Computed values

Mg$_{2}$SnGeO$_{6}$ (space group R3, #146) was studied in rigid-ion Morse (force field), where its G$_{H}$ equals 78.98 GPa, its polycrystalline Young's modulus (Hill) equals 204.3 GPa, its maximum zone-centre vibrational frequency of the computational cell equals 805.1 1/cm, its Poisson's ratio ν$_{H}$ in the Hill approximation equals 0.294, its polycrystalline longitudinal sound velocity equals 7.188 km s⁻¹ and its aggregate shear-wave velocity V$_{S}$ equals 3.885 km s⁻¹. LaIn$_{2}$ (space group Fd$\bar{3}$m, #227) was studied in r2SCAN+SOC, where its density of states within about 0.2 eV of the Fermi energy equals 0.574 states/eV per atom. Mg3ZnO4 (space group Cmmm) was studied in PBEsol, where its volume equals 9 Å^3/atom. Cd$_{3}$SSe$_{2}$ (space group I$\bar{4}$m2, #119) was studied in PET-OMat-S (machine-learned potential), where its lowest zone-centre optic mode frequency (negative when imaginary) equals 40.97 1/cm, its direction-averaged lattice contribution to the thermal conductivity at 300 K equals 9.926 W/m-K, its lattice thermal conductivity perpendicular to the c axis at 300 K equals 10.56 W/m-K, its lattice thermal conductivity parallel to c (300 K) equals 8.654 W/m-K and its κ$_{l}$,avg (300 K, no isotope scattering) equals 10.21 W/m-K. CaCuP (space group P6$_{3}$/mmc, #194) was studied in HSE06 (remark: without LO-TO splitting), where its maximum zone-center phonon frequency (no LO-TO splitting) equals 293 1/cm. Within PBEsol, Ga$_{2}$GeS (space group I$\bar{4}$2d, #122) is found to have a volume of 22 Å^3/atom. Measurements on unstrained AlAs (F-43m) find a volume of 22.67 Å³/atom (diffraction). B8 aluminum arsenide (+1% uniaxial strain along [0001]) was studied in HSE06, where its volume equals 18 Å^3/atom. CdNiSnSe$_{4}$ (space group I$\bar{4}$, #82) (on the lattice of CdZnSnSe4) was studied in MACE-MPA-0 (machine-learned potential) (remark: without LO-TO splitting), where its maximum zone-center phonon frequency (no LO-TO splitting) equals 203 1/cm. In$_{4}$GaAsSb$_{4}$ (space group R3m, #160) was studied in PET-OMat-S (machine-learned potential), where its G$_{H}$ equals 18.86 GPa, its polycrystalline Young's modulus (Hill) equals 48.71 GPa, its elastic stiffness coefficient c$_{11}$ equals 68.43 GPa, its elastic stiffness coefficient c$_{12}$ equals 27.23 GPa, its elastic stiffness coefficient c$_{13}$ equals 20.73 GPa and its elastic stiffness coefficient c$_{33}$ equals 76.13 GPa. SrMg$_{2}$PAs (space group I4mm, #107) was studied in PET-OMAD-S (machine-learned potential), where its volume equals 23 Å^3/atom. Experiment gives unstrained Fe3Si (cubic, Fm-3m) a density of 7.23 g/cm³. Fe3Si (space group Fm-3m) (-1.2% uniaxial strain along [110]) was studied in r²SCAN, where its calculated density equals 7.305 g/cm^3, its mean nearest-neighbor separation equals 2.433 angstrom, its shortest Fe nearest-neighbour distance equals 2.432 angstrom, its maximum first-shell Fe–neighbour separation r$_{max}$ equals 2.439 angstrom and its average transverse strain equals 0.579 %. Within PBEsol, Zr$_{2}$Cu$_{3}$Si (space group R$\bar{3}$m, #166) is found to have an aggregate shear-wave velocity V$_{S}$ of 3.148 km s⁻¹ and a θ$_{D}$ from elastic constants of 427.5 K. Ta$_{8}$CoSi$_{3}$ (space group P422, #89) was studied in HSE06, where its lowest zone-centre optic mode frequency (negative when imaginary) equals 94.03 1/cm. Within PBEsol, CrPt (space group P4/mmm, #123) (remark: not the ground state) is found to have an E$_{f}$ of -0.1 eV/atom. Within r2SCAN+D3(BJ), Al$_{5}$PAsSb$_{3}$ (space group Imm2, #44) is found to have a volume of 26 Å^3/atom. Ti$_{2}$NbAlC$_{2}$ (space group P3m1, #156) was studied in PBEsol, where its elastic stiffness coefficient c$_{33}$ equals 305.5 GPa, its elastic stiffness coefficient c$_{44}$ equals 142.3 GPa, its Poisson's ratio ν$_{H}$ in the Hill approximation equals 0.202, its polycrystalline longitudinal sound velocity equals 8.257 km s⁻¹, its aggregate shear-wave velocity V$_{S}$ equals 5.048 km s⁻¹ and its θ$_{D}$ from elastic constants equals 711.1 K.